DFT results

Formula & Space group & Theory & Atomic volume [Å^3/atom] & observed \\
\hline
hexagonal Y3Ag3Zn2 & P-62m & DFT (r2SCAN) & 22.0 & - \\
monoclinic LaNi3CuZn & P2/m & DFT (r2SCAN) & 14.8 & - \\
cubic NiRuZnGe & F-43m & DFT (r2SCAN) & 12.7 & - \\
Fr2AgAsBr6 & Fm-3m & r²SCAN+rVV10 & 32.5 & - \\
Na3Sr2WO6 & C2/m & r²SCAN+U & 14.1 & - \\
LaNpN3 & Imma & DFT (r2SCAN) & 14.8 & - \\
AgZn14Al & Amm2 & DFT (r2SCAN) & 14.8 & - \\
Ba8PN3Br4 & R-3m & r²SCAN+rVV10 & 30.9 & - \\
monoclinic C10H8CoN2S2 & C2/c & r²SCAN+rVV10 & 11.8 & volume 13.15 Å³/atom (298 K, diffraction) \\
orthorhombic Ca2YAu3 & Cmmm & DFT (r2SCAN) & 23.3 & - \\
rhombohedral BaIrSb2 & R-3m & r²SCAN+rVV10 & 26.9 & - \\
orthorhombic La4PdSn8 & Pmm2 & DFT (r2SCAN) & 28.7 & - \\
triclinic C12H16N2O4 & P-1 & r²SCAN+rVV10 & 8.5 & - \\
rhombohedral BaNi2Ir & R3m & DFT (r2SCAN) & 21.1 & - \\
rhombohedral Ta5Co8 & R-3m & DFT (r2SCAN) & 13.2 & - \\
monoclinic NiSe2Cl & C2/m & r²SCAN+rVV10 & 19.9 & - \\
orthorhombic LaPtIn2 & Cmcm & DFT (r2SCAN) & 24.9 & - \\
tetragonal La2CoZnC & P4/mmm & DFT (r2SCAN) & 21.2 & - \\
trigonal Cd2MnI6 & P-31m & r²SCAN+U+rVV10 & 35.3 & - \\
orthorhombic RuO2F & Pnna & DFT (r2SCAN) & 13.3 & - \\
monoclinic Sr3PdZn3 & C2/m & DFT (r2SCAN) & 27.5 & - \\
monoclinic Ni2AlSi & P2_1 & DFT (r2SCAN) & 11.5 & - \\
monoclinic Rh3Cu7 & C2/m & DFT (r2SCAN) & 12.3 & - \\
cubic La6Zn23 & Fm-3m & DFT (r2SCAN) & 18.9 & - \\
monoclinic Mn3Zn2Ga2 & C2/m & DFT (r2SCAN) & 14.3 & - \\
tetragonal MgTi4Co5 & P4/mmm & DFT (r2SCAN) & 13.4 & - \\
orthorhombic TaVMn & Imma & DFT (r2SCAN) & 14.2 & - \\
orthorhombic BaV2O5 & Pmmn & r²SCAN+U & 14.5 & - \\
Cs3RbAg2P2 & Pm & r²SCAN+rVV10 & 33.0 & - \\
TlIF & P21/c & r²SCAN+rVV10 & 28.0 & - \\
rhombohedral Zr3Co8Cu & R3m & DFT (r2SCAN) & 13.4 & - \\
monoclinic NaTeO2Br & P2_1/m & DFT (r2SCAN) & 20.1 & - \\